We ran r²SCAN on Y6AgZn5 [No. 65] and found that its elastic constant (C44) is 43.7 GPa, its elastic constant (C55) is 45.3 GPa and its elastic constant (C66) is 24.9 GPa.

When cubic cesium lead tribromide [No. 221] is calculated with r2SCAN+rVV10, the elastic constant (C11) is 54.8 GPa, the elastic constant (C12) is 6.8 GPa and the elastic constant (C44) is 4.8 GPa. Experimentally, it has a C44 of 2.45 GPa (at 420 K, by inelastic neutron scattering, on a single crystal).

We ran r2SCAN+rVV10 on CsBrF [I4/mmm] and found that its elastic constant (C11) is 30.4 GPa, its elastic constant (C12) is 18.4 GPa, its elastic constant (C13) is 13.6 GPa, its elastic constant (C33) is 63.1 GPa, its elastic constant (C44) is 4.9 GPa and its elastic constant (C66) is 15.3 GPa.

We ran r²SCAN on Sc5SiTe4 [No. 87] and found that its elastic constant (C11) is 119 GPa, its elastic constant (C12) is 34.7 GPa, its elastic constant (C13) is 27.0 GPa, its elastic constant (C33) is 164 GPa, its elastic constant (C44) is 30.6 GPa and its elastic constant (C66) is 33.6 GPa.